Crystal; Space group; Case; Method; Remark; Result; measured
B2 YIr; Pm-3m; -; DFT (PBEsol); -; "lattice constant a 3.384 angstrom; volumetric mass density 12.05 g/cm³; average nearest-neighbour interatomic distance 2.931 angstrom"; a = 3.4 Å (diffraction)
trigonal NiCuSn2 intermetallic; P-3m1, trigonal; -; DFT (PBE); -; formation energy from the elements -0.15 eV atom⁻¹; -
Nb2AlC MAX phase; P6_3/mmc, hexagonal; -; PET-OMAD-S (machine-learned potential); -; mean atomic volume 14.3 Å3/atom; -
hcp Y; -; -; DFT (PBEsol); -; "lattice constant a 3.598 angstrom; c-axis lattice parameter 5.562 angstrom; volumetric mass density 4.735 g/cm³; average nearest-neighbour interatomic distance 3.471 angstrom"; a = 3.645, c = 5.731 Å (α, hcp, 298 K), density 4.469 g/cm³ (α, hcp)
WC-type TaN; -; +0.75% uniaxial strain along [1-100]; DFT (PBEsol); -; mean atomic volume 10.7 Å3/atom; unstrained TaN (P-6m2): volume 10.78 Å³/atom (diffraction)
hexagonal AlCu intermetallic; P6_3/mmc, hexagonal; -; DFT-LDA; -; "electronic DOS in a window of about ±0.2 eV centered on the Fermi energy 0.258 states/eV per atom; avg. Fermi velocity v_F 7.839 10⁵ m/s"; -
beta-cristobalite SiO2; I-42d, tetragonal; -; revPBE+D3(BJ); -; formation energy from the elements -2.68 eV atom⁻¹; SiO2 (phase not stated): formation enthalpy -910.9 kJ/mol, or -3.147 eV/atom (298.15 K, solid)
trigonal AgCu2Al intermetallic; P-3m1, trigonal; -; EAM (force field); -; "arithmetic mean of the Voigt and Reuss shear moduli 24.98 GPa; VRH Young's modulus 69.06 GPa; single-crystal elastic constant C11 157.2 GPa; single-crystal elastic constant C12 102.9 GPa; single-crystal elastic constant C13 70.51 GPa; single-crystal elastic constant C33 110.7 GPa"; -
B2AsSb; P-4m2; +2.4% biaxial strain in the (001) plane; DFT (PBE); -; "energy difference ΔE with respect to the unstrained lattice 13.21 meV atom⁻¹; mean biaxial stress (tension positive) 5.226 GPa"; -
GaAl2P2As; I-4m2; -; WC; -; theoretical lowest direct band-gap energy E_dir 1.623 eV; -
face-centered cubic Li; -; +3.6% biaxial strain in the (110) plane, other dimensions held; DFT (PBEsol); -; electrical resistivity at 300 K 9.1 μΩ-cm; unstrained Li (Im-3m): resistivity 8.47 μΩ cm (273 K, electrical conductivity)
antifluorite Li2S; Fm-3m, cubic; at 1.5 GPa; DFT (PBEsol); -; "lattice constant a 5.593 angstrom; volumetric mass density 1.744 g/cm³; average nearest-neighbour interatomic distance 2.422 angstrom; shortest S–X distance (X in the first shell) 2.422 angstrom; maximum first-shell bond length around sulfur 2.422 angstrom; volume change -3.280 %"; "Li2S (Fm-3m) at ambient pressure: density 1.64 g/cm³; Li2S (fluorite, Fm-3m) at ambient pressure: a = 5.719 Å"
rutile GeO2; P4_2/mnm, tetragonal; -1.2% biaxial strain in the (001) plane; DFT (PBEsol); -; lowest optical phonon frequency at Γ (imaginary shown as negative) 142.0 cm^-1; -
rock-salt ZrN; Fm-3m; -; r2SCAN meta-GGA; -; "electron-phonon coupling constant λ 0.851; mean free path of electrons at 300 K 4.749 nm"; electron–phonon coupling constant 0.67
zinc-blende AlP; F-43m, cubic; at 1.5 GPa; GW (G₀W₀@PBEsol); -; theoretical bandgap 2.24 eV; AlP (F-43m) at ambient pressure: band gap 2.5 eV
hexagonal KNbO2 (potassium niobium oxide); P6_3/mmc, hexagonal; -; DFT-LDA; -; mean atomic volume 11.9 Å3/atom; -
hexagonal WSi (tungsten silicide); P-6m2, hexagonal; -; DFT (PBEsol); -; "electronic DOS in a window of about ±0.2 eV centered on the Fermi energy 0.327 states/eV per atom; avg. Fermi velocity v_F 4.881 10⁵ m/s; arithmetic mean of the Voigt and Reuss shear moduli 117.8 GPa; VRH Young's modulus 302.3 GPa; single-crystal elastic constant C11 306.2 GPa; single-crystal elastic constant C12 147.2 GPa"; -
cubic ZnO (zinc oxide); F-43m, cubic; -4.5% uniaxial strain along [111]; PBEsol+D3(BJ); -; theoretical bandgap 0.81 eV; unstrained ZnO (zinc blende, F-43m): band gap 3.27 eV
NiAs-type LaI; -; -; MACE-MPA-0 (machine-learned potential); -; mean atomic volume 33.4 Å3/atom; volume 32.46 Å³/atom (diffraction)
CaZn2P2; P-3m1; -; PET-OMat-S (machine-learned potential); -; "directionally averaged lattice thermal conductivity κ_L at 300 K 4.945 W m⁻¹ K⁻¹; lattice thermal conductivity perpendicular to the c axis at 300 K 5.366 W m⁻¹ K⁻¹; c-axis lattice thermal conductivity at 300 K 4.103 W m⁻¹ K⁻¹; directionally averaged lattice thermal conductivity at 300 K without isotope scattering 5.082 W m⁻¹ K⁻¹"; thermal conductivity 3.3 W/(m K) (295 K, experimental lattice thermal conductivity)
rhombohedral GaBAs2; R-3m, rhombohedral; -; DFT (PBEsol); -; "electronic DOS in a window of about ±0.2 eV centered on the Fermi energy 0.355 states/eV per atom; avg. Fermi velocity v_F 10.13 10⁵ m/s"; -
tetragonal CsKH2F4; I422, tetragonal; -; SCAN; -; mean atomic volume 15.9 Å3/atom; -
trigonal ordered AlP0.5As0.5; P3m1, trigonal; -; DFT (PBE); -; mean atomic volume 22.1 Å3/atom; -
trigonal CaMg2Bi2 intermetallic; P-3m1, trigonal; at 2 GPa; DFT (PBEsol); without LO-TO splitting; maximum zone-center phonon frequency (no LO-TO splitting) 244 cm^-1; -
CuAu-ordered Ga0.5Al0.5N; P-4m2, tetragonal; +0.8% biaxial strain in the (001) plane; DFT-LDA; -; mean atomic volume 10.8 Å3/atom; -
cubic Cu2O (copper oxide); Pn-3m, cubic; +1% uniaxial strain along [001]; r2SCAN meta-GGA; -; "energy difference ΔE with respect to the unstrained lattice 0.571 meV atom⁻¹; uniaxial stress (tension positive) 0.431 GPa"; -
fcc Cu; -; -0.8% biaxial strain in the (001) plane; vdW-DF-cx; -; "electronic DOS in a window of about ±0.2 eV centered on the Fermi energy 0.286 states/eV per atom; avg. Fermi velocity v_F 11.35 10⁵ m/s; intraband plasma frequency ω_p (isotropic average) 9.301 eV; basal-plane Drude plasma energy ħω_p 9.298 eV; ħω_p,c 9.307 eV; direction-averaged ρλ 6.510 10⁻¹⁶ Ω m²"; unstrained Cu (Fm-3m): plasma energy 9.3 eV (bulk, Drude parameter), plasma energy 8.7 eV (Drude fit with constant interband permittivity)
cubic K2Te (potassium telluride); Fm-3m, cubic; -; PBEsol+D3(BJ); without LO-TO splitting; maximum zone-center phonon frequency (no LO-TO splitting) 121 cm^-1; -
cubic CaPb3Se4 (calcium lead selenide); Pm-3m, cubic; -; r2SCAN meta-GGA; doubtful: it includes the strain energy of another functional's geometry; formation energy referenced to the Fm-3m phases of CaSe and PbSe 7.038 meV atom⁻¹; -
TaVSi; P3m1; -; DFT (PBEsol); -; lowest optical phonon frequency at Γ (imaginary shown as negative) 143.5 cm^-1; -
hexagonal HfV2NbN4 (hafnium vanadium niobium nitride); P-6m2, hexagonal; -; r2SCAN meta-GGA; without LO-TO splitting; maximum zone-center phonon frequency (no LO-TO splitting) 684 cm^-1; -
marcasite-type FeSe2; Pnnm; -; DFT (PBEsol); -; "directionally averaged lattice thermal conductivity κ_L at 300 K 29.92 W m⁻¹ K⁻¹; directionally averaged lattice thermal conductivity at 300 K without isotope scattering 35.52 W m⁻¹ K⁻¹"; thermal conductivity 7.96 W/(m K) (polycrystal, 99.7% dense, 300 K, less the electrons' part, laser flash)